Simulation summary

- O4SiZr [I-4m2], -3.6% biaxial strain in the (001) plane, other dimensions held: rigid-ion Morse (force field) (remark: doubtful: it relaxed to a cell whose proportions differ from the given one's by over 8%; without LO-TO splitting) highest-frequency Γ mode without LO–TO splitting 1174 1/cm [expt.: unstrained O4SiZr (zircon, tetragonal, I41/amd): highest zone-centre phonon 1008 cm⁻¹ (Raman spectroscopy)]
- In2Ga3N2As3 [Imm2]: PET-OMAD-S (machine-learned potential) (remark: without LO-TO splitting) highest-frequency Γ mode without LO–TO splitting 483 1/cm
- HgS2Zn [R3m]: DFT (LDA) (remark: without LO-TO splitting) highest-frequency Γ mode without LO–TO splitting 341 1/cm
- PbF2 (lead fluoride) [P42/mnm], at 2.5 GPa: DFT-PBEsol (remark: without LO-TO splitting) highest-frequency Γ mode without LO–TO splitting 395 1/cm [expt.: PbF2 (Fm-3m) at ambient pressure: highest zone-centre phonon 257 cm⁻¹ (300 K, Raman scattering)]
- AuSe2Tl [I-4m2]: DFT (LDA) (remark: doubtful: it relaxed to a cell whose proportions differ from the given one's by over 8%; without LO-TO splitting) highest-frequency Γ mode without LO–TO splitting 172 1/cm
- Ge (germanium), nanosheet: DFT-PBE (remark: without LO-TO splitting) highest-frequency Γ mode without LO–TO splitting 317 1/cm
- MgZnO2 [P3m1]: DFT-PBE (remark: without LO-TO splitting) highest-frequency Γ mode without LO–TO splitting 516 1/cm
- Al4AsSb3 [R3m]: DFT-r2SCAN (remark: without LO-TO splitting) highest-frequency Γ mode without LO–TO splitting 359 1/cm
- B2 CuZr: EAM (force field) (remark: without LO-TO splitting) highest-frequency Γ mode without LO–TO splitting 218 1/cm
- Ca2FeNbO6 [Pmm2]: PET-OMat-S (machine-learned potential) (remark: without LO-TO splitting) highest-frequency Γ mode without LO–TO splitting 749 1/cm
- CaGeHLiO4 [P21]: MACE-MPA-0+D3(BJ) (machine-learned potential) (remark: without LO-TO splitting) highest-frequency Γ mode without LO–TO splitting 2097 1/cm
- HfZr2TaMo2 [Imm2]: SevenNet-l3i5 (machine-learned potential) (remark: without LO-TO splitting) highest-frequency Γ mode without LO–TO splitting 305 1/cm